[WC] lead tellurite (P21/m), -2% [010] uniaxial strain: theoretical smallest direct gap = 2.466 eV
[PW91] ZnTlGe (P63mc): volume = 26.5 Å³/atom
[r2SCAN] Sr2Ca2Bi2O (Imm2): energy of formation = -1.71 eV/atom
[bond-order (force field)] zinc telluride, +2% equibiaxial strain in (001): lowest optical phonon at the zone centre (negative if imaginary) = 234.3 cm⁻¹
[r2SCAN] zinc thiochromite (Fd-3m), using the CdCr2S4 cell parameters: mean distance to the nearest neighbour = 2.432 Å, mean distance from the Zn site to its 4 nearest neighbours = 2.418 Å
[SevenNet-0 (machine-learned potential)] La2TiScO6 (P4/mmm) (remark: without LO-TO splitting): top optical phonon = 658 cm-1
[PBEsol] Pt3N (P6322), using the Ni3N cell parameters: density of states within about 0.2 eV of the Fermi level = 0.300 states/eV per atom
[PBE] Zr2N2S (P63/mmc): bulk modulus = 161 GPa
[PBEsol] WMoO6, sheet (remark: doubtful): work function = 8.72 eV
[PBE] NbMo (Cmmm), [010], [001] shear strain component = +1.8%: density of states within about 0.2 eV of the Fermi level = 0.633 states/eV per atom, mean Fermi velocity = 7.431 10⁵ m/s, energy relative to the unstrained cell = 2.001 meV/atom, shear stress = 2.087 GPa
[PBE+D3(BJ)] ZrMoSe2Te2 (Pm), using the TiMoSe2Te2 cell parameters: density of states within about 0.4 eV of the Fermi level = 0.640 states/eV per atom
[PBEsol] Ga2AsBi (P-4m2), at 1 gigapascals: density of states within about 0.2 eV of the Fermi level = 0.407 states/eV per atom, mean Fermi velocity = 10.23 10⁵ m/s
[PET-MAD-S 1.6 (machine-learned potential)] SnSi6Ge7 (R3m), +2% strain along the [0001] axis, no transverse cell relaxation: energy relative to the unstrained cell = 3.975 meV/atom, uniaxial stress, positive in tension = 2.835 GPa
[PBEsol] Pb2SiSe4 (P21/c), -0.75% equibiaxial strain in (001): mean electron mass = 0.50 m_e
[PBEsol] Ni2Cu3Al3 (P4mm): lattice constant a = 3.058 Å, lattice constant c = 10.46 Å, density = 6.607 g/cm³, mean distance to the nearest neighbour = 2.462 Å
[SevenNet-l3i5 (machine-learned potential)] NaInSnO4 (Pmc21): shear modulus (Hill average) = 48.04 GPa, Young's modulus (Hill average) = 120.3 GPa, Poisson's ratio (Hill average) = 0.252, longitudinal speed of sound in a polycrystal = 5.001 km/s, transverse speed of sound in a polycrystal = 2.881 km/s, elastic Debye temperature = 403.7 K
[vdW-DF] ZrMoS4 (P-6m2): volume = 21.9 Å³/atom
[PBE0@PBE] silicon dioxide (P6422): theoretical smallest direct gap = 8.331 eV; vs expt.: SiO2 (P42/mnm): optical gap 8.75 eV (single crystal, 290 K, optical absorption threshold)
[PBEsol] AgAu4Sb (P-6m2): density of states within about 0.2 eV of the Fermi level = 0.305 states/eV per atom
[LDA] ScInAlN3 (C2/m), -2.4% equibiaxial strain in (100): lattice constant a = 13.66 Å, lattice constant b = 3.067 Å, lattice constant c = 6.058 Å, density = 6.131 g/cm³, mean distance to the nearest neighbour = 2.115 Å, shortest distance from N to its first shell of neighbours = 2.048 Å
[r2SCANh] GaLuO3 (R3): theoretical band gap = 4.67 eV
[PBE0] caesium cadmium bromide (P63/mmc), +0.5% [0001] uniaxial strain: theoretical smallest direct gap = 4.660 eV; vs expt.: unstrained CsCdBr3 (P63/mmc): optical gap 4.1 eV (experimental value quoted from earlier work)
[PBE] HfZrTi2Si8 (Cm), +0.8% equibiaxial strain in (001): density of states within about 0.4 eV of the Fermi level = 0.288 states/eV per atom, energy relative to the unstrained cell = 1.865 meV/atom, mean in-plane stress, positive in tension = 2.456 GPa
[PBEsol] Ti4S4Te3Se, sheet, +2.4% biaxial strain in its plane: work function = 4.85 eV